Crystal & Symmetry & Functional & Cell volume per atom [A^3/atom] & experimental value \\
\hline
KH3Se2O6 & Pbcn & r²SCAN+D4 & 12.8 & - \\
CsCuS6 & P-1 & HSE06 & 28.3 & volume = 25.24 Å³/atom (diffraction) \\